Calculated properties

Within DFT-r2SCAN, TaVO$_{5}$ [Pmm2] is found to have a cell length a of 3.719 Å, a lattice parameter b of 12.41 Å and a c lattice constant of 3.931 Å.
Sn$_\text{Ti}$ in fcc Ti (substitution level 1/27) was studied in DFT-PBE, where its cell length a equals 4.120 Å, its mean dopant-site bond length (CN = 12) equals 2.962 Å and its change in average atomic volume equals 1.105 %.
elpasolite Rb$_{2}$KGaF$_{6}$ [Fm$\bar{3}$m] was studied in DFT-PBE, where its cell length a equals 8.974 Å. Measurements on Rb2KGaF6 (Fm-3m) find a = 8.807 Å (cubic Fm-3m).
Within DFT-PBEsol, Na$_{2}$GaAlO$_{4}$ [C2/m] is found to have a cell length a of 10.78 Å, a lattice parameter b of 2.931 Å and a c lattice constant of 5.087 Å.
Within DFT-PBEsol, Mg$_\text{In}$ in Zr$_{2}$InC [P6$_{3}$/mmc] (ε$_{biaxial}$ = -3%, strain plane (0001) in the ordered-cell basis, Mg doping level 12.5%) is found to have a cell length a of 3.225 Å, a c lattice constant of 15.28 Å, a mean dopant-site bond length (CN = 12) of 3.204 Å and a change in average atomic volume of 0.560 %.
monoclinic AlNbO4 [C2/m] was studied in DFT-PBE, where its cell length a equals 12.26 Å, its lattice parameter b equals 3.796 Å, its c lattice constant equals 6.542 Å, its D$_{calc}$ equals 4.212 g/cm^3, its avg. NN distance r$_{NN}$ equals 1.876 Å and its β angle of the conventional unit cell equals 107.8 degrees. Experiment gives it a = 12.156, b = 3.735, c = 6.489 Å (X-ray powder diffraction, on the paper's own axes).
Within DFT-PBE, a sheet of Ga2SSe is found to have a cell length a of 3.732 Å, an avg. NN distance r$_{NN}$ of 2.437 Å, a distance between the outermost atomic planes of 4.750 Å and a mean interatomic distance between sulfur and its 3 nearest neighbouring atoms of 2.398 Å.
Within DFT-PBEsol, Pd2GeSi [Pmn21] is found to have a cell length a of 3.492 Å, a lattice parameter b of 5.661 Å, a c lattice constant of 6.144 Å, a D$_{calc}$ of 8.572 g/cm^3, an avg. NN distance r$_{NN}$ of 2.460 Å and a minimum interatomic distance of 2.422 Å.